{"compound": "cubic BiGaSr₂O₆", "space_group": "#225", "system": "using the Sr₂GaTaO₆ cell parameters", "method": "HSE", "computed smallest direct gap [eV]": 1.629}
{"compound": "trigonal ordered SnS₀.₆Se₁.₄", "space_group": "#156", "system": "+3% (0001) biaxial strain, out-of-plane dimension fixed", "method": "LDA", "computed smallest direct gap [eV]": 0.247}
{"compound": "rock-salt KBr", "space_group": "Fm-3m", "method": "B3PW91", "computed smallest direct gap [eV]": 5.946, "experiment": "band gap = 7.4 eV (rock salt, mostly low-temperature values)"}
{"compound": "trigonal SrSb₂O₆", "space_group": "#162", "system": "using the SrBi₂O₆ cell parameters", "method": "HSE06@PBE", "computed smallest direct gap [eV]": 3.797}
{"compound": "tetragonal BaLi₄Se₂I₂", "space_group": "#123", "method": "GW (G₀W₀@PBE)", "computed smallest direct gap [eV]": 3.056}
{"compound": "orthorhombic ordered Ga₀.₇₅Al₀.₂₅As", "space_group": "#38", "method": "GW (G₀W₀@PBE)", "computed smallest direct gap [eV]": 1.121, "experiment": "Ga0.75Al0.25As (alloy, F-43m): band gap = 1.81 eV (film, 300 K, direct, reflectivity)"}
{"compound": "B1 LiH", "system": "biaxial ε_∥ = -2.4%, (111) plane", "method": "r²SCAN", "computed smallest direct gap [eV]": 3.608}
{"compound": "HfGeO4", "space_group": "Pc", "method": "GGA-PBE", "computed smallest direct gap [eV]": 3.409}
{"compound": "orthorhombic HgBaGeSe₄", "space_group": "#40", "system": "sheared by +5.4% between the [001] and [010] axes", "method": "GGA-PBEsol", "computed smallest direct gap [eV]": 1.255, "experiment": "unstrained HgBaGeSe4 (Ama2): band gap = 2.49 eV (powder)"}
{"compound": "monoclinic AlScCu₂O₄", "space_group": "#12", "system": "under uniaxial strain of +0.5% in the [010] direction", "method": "GGA-PBE", "computed smallest direct gap [eV]": 2.062}
{"compound": "GeSb₂Se₄", "system": "two-dimensional structure", "method": "HSEsol", "computed smallest direct gap [eV]": 0.599}
{"compound": "zinc-blende GaAs", "space_group": "#216", "method": "GW (G₀W₀@PBEsol)", "computed smallest direct gap [eV]": 1.178, "experiment": "band gap = 1.42 eV (cubic, direct)"}
{"compound": "rhombohedral ordered AlP₀.₅Sb₀.₅", "space_group": "#160", "system": "biaxial ε_∥ = -1.5%, (10-10) plane", "method": "GW (G₀W₀@PBE)", "computed smallest direct gap [eV]": 1.110}
{"compound": "WTe₂", "system": "two-dimensional structure, uniaxially strained by +3% along a shortest lattice vector, transverse dimensions unchanged", "method": "SCAN", "computed smallest direct gap [eV]": 1.029}
{"compound": "orthorhombic AlGaInAs₃", "space_group": "#44", "method": "PW91", "computed smallest direct gap [eV]": 0.276}
{"compound": "orthorhombic ordered Cd₀.₅Zn₀.₅S₀.₅Se₀.₅", "space_group": "#25", "system": "biaxial ε_∥ = +1.6%, (001) plane", "method": "GGA-PBE", "computed smallest direct gap [eV]": 0.892, "experiment": "Cd0.5Zn0.5S0.5Se0.5 (wurtzite, P63mc): band gap = 2.45 eV (film, 300 K, optical transmission)"}
{"compound": "K2CaH2Br2", "space_group": "P4/mmm", "method": "PBE+D3(BJ)", "computed smallest direct gap [eV]": 3.559}
{"compound": "trigonal HgSe", "space_group": "#154", "method": "HSE06@PBE", "computed smallest direct gap [eV]": 1.780, "experiment": "HgSe (F-43m): band gap = 0.0 eV (zero-gap material)"}
{"compound": "monoclinic ordered Ba₀.₅Sr₀.₅Bi₂O₆", "space_group": "#10", "method": "RPBE", "computed smallest direct gap [eV]": 1.574}
{"compound": "KNbO3", "space_group": "Pm-3m", "method": "B3PW91", "computed smallest direct gap [eV]": 3.753}
{"compound": "tetragonal In₂CdSiO₆", "space_group": "#87", "method": "GGA-PBE", "computed smallest direct gap [eV]": 0.786}
{"compound": "B1 CsCl", "method": "GGA-PBE", "computed smallest direct gap [eV]": 4.840, "experiment": "CsCl (Pm-3m): band gap = 8.2 eV"}
{"compound": "cubic Mg₃CTe", "space_group": "#221", "system": "biaxial ε_∥ = +2.4%, (001) plane", "method": "GW (G₀W₀@PBE)", "computed smallest direct gap [eV]": 1.021}
{"compound": "monoclinic YIn₃Sc₄N₈", "space_group": "#6", "system": "biaxial ε_∥ = +1.6%, (001) plane", "method": "HSE", "computed smallest direct gap [eV]": 2.175}